Calculated properties

Calculations on Mo₃Pt₄Co (Cmm2, #35) with HSE yield a mean atomic volume of 14.6 Å3/atom.
Calculations on Ni₂W₂S₃Se₅ (P3m1, #156) with rev-vdW-DF2 yield a mean atomic volume of 18.7 Å3/atom.
With HSE, we obtain for Tl₂PbBr₄ (C2/m, #12) (-3.6% [100] uniaxial strain) (remark: doubtful: the cell may not be fully relaxed) a mean atomic volume of 37.5 Å3/atom.
With BEEF-vdW, we obtain for Ga₅NAs₃P (R3m, #160) a mean atomic volume of 21.1 Å3/atom.
With r²SCAN, we obtain for Nb₃WMo₃ (Fmm2, #42) a mean atomic volume of 16.6 Å3/atom.
With MS2, we obtain for Ba₂HfGeO₆ (P4/mmm, #123) a mean atomic volume of 13.3 Å3/atom.
With GGA-PBEsol, we obtain for CdTe (R3m) a mean atomic volume of 34.2 Å3/atom. In the lab, CdTe (F-43m) shows a volume of 34.01 Å³/atom (diffraction).
With r2SCAN+D3(BJ), we obtain for ZnSc₂Se₄ (R3m, #160) a mean atomic volume of 25.1 Å3/atom.
Calculations on Ga₅Al₂As₅Sb₂ (R3m, #160) (+4.5% [0001] uniaxial strain) with GGA-PBEsol yield a mean atomic volume of 25.2 Å3/atom.
With MS-B86bl, we obtain for Hf₃Cu (P4/mmm, #123) a mean atomic volume of 19.2 Å3/atom.
With HSE, we obtain for Ni₂Cu₂InSn (P-6m2, #187) a mean atomic volume of 14.4 Å3/atom.
With r²SCAN, we obtain for Al4CO4 (Cmc21) (-1% biaxial strain in the (001) plane) a mean atomic volume of 12.2 Å3/atom. Experimentally, unstrained Al4CO4 (Cmc21) has a volume of 12.46 Å³/atom (diffraction).
Calculations on SnSSe (P6₃mc, #186) with rev-vdW-DF2 yield a mean atomic volume of 24.5 Å3/atom.
Calculations on W₄BC (P2/c, #13) (ε_biax = +1.5% in the (100) plane) with r²SCAN yield a mean atomic volume of 13.0 Å3/atom.
Calculations on GaSiP (R3m, #160) with HSE yield a mean atomic volume of 20.3 Å3/atom.
Calculations on Ge4Te3Se (Pm-3m) with rMS-RPBEl yield a mean atomic volume of 25.0 Å3/atom.
With MACE-MPA-0+D3(BJ) (machine-learned potential), we obtain for RbSc₅Te₈ (C2/m, #12) a mean atomic volume of 30.2 Å3/atom.
Calculations on Cu₅Ge (R32, #155) (+1.5% [11-20] uniaxial strain) with HSE yield a mean atomic volume of 12.5 Å3/atom.
Calculations on TiAl₂ (I4₁/amd, #141) with GGA-PBEsol yield a mean atomic volume of 15.6 Å3/atom. In experiments on TiAl2 (Cmmm), the volume is 16.09 Å³/atom (diffraction).
With PET-OMat-S (machine-learned potential), we obtain for ZrCoNi₂Al₄ (P4/mmm, #123) a mean atomic volume of 13.9 Å3/atom.
With GGA-PBEsol, we obtain for K₄IrS₄ (C2/m, #12) (remark: not the ground state) a mean atomic volume of 28.0 Å3/atom.
With GFN1-xTB (tight binding), we obtain for ordered Mo₀.₁₂₅W₀.₈₇₅ (P4/mmm, #123) a mean atomic volume of 17.2 Å3/atom.
With GGA-PBEsol, we obtain for TbFe₄Au (F-43m, #216) a mean atomic volume of 14.1 Å3/atom.
With r²SCAN, we obtain for HfZrZn₂Ga₄ (I4/mmm, #139) (ε_biax = +1% in the (110) plane) a mean atomic volume of 16.6 Å3/atom.
Calculations on NiB₄ (R-3m, #166) (ε_biax = +0.8% in the (0001) plane) with LDA yield a mean atomic volume of 7.1 Å3/atom.
With MACE-MPA-0 (machine-learned potential), we obtain for face-centered cubic Ta a mean atomic volume of 18.6 Å3/atom. Experiment gives Ta (P-421m) a volume of 18.41 Å³/atom (diffraction).
Calculations on KNaZn₃O₄ (Cm, #8) with MACE-MPA-0 (machine-learned potential) yield a mean atomic volume of 14.2 Å3/atom.
Calculations on Ba₄ZrSn₂RuO₁₂ (R-3m, #166) with MACE-MPA-0+D3(BJ) (machine-learned potential) yield a mean atomic volume of 15.1 Å3/atom.
Calculations on Ba₂BiSbO₆ (R-3, #148) (ε_biax = +0.5% in the (0001) plane) with r²SCAN yield a mean atomic volume of 15.8 Å3/atom. Experimentally, unstrained Ba2BiSbO6 (R-3) has a volume of 15.66 Å³/atom (diffraction).
With SevenNet-0 (machine-learned potential), we obtain for Ga₃Sc₅N₇P (P3m1, #156) a mean atomic volume of 14.4 Å3/atom.
With GGA-PBEsol, we obtain for KNaMnH6 (F-43m) a mean atomic volume of 12.8 Å3/atom.
With GGA-PBEsol, we obtain for CaSeF (C2/m, #12) a mean atomic volume of 20.8 Å3/atom.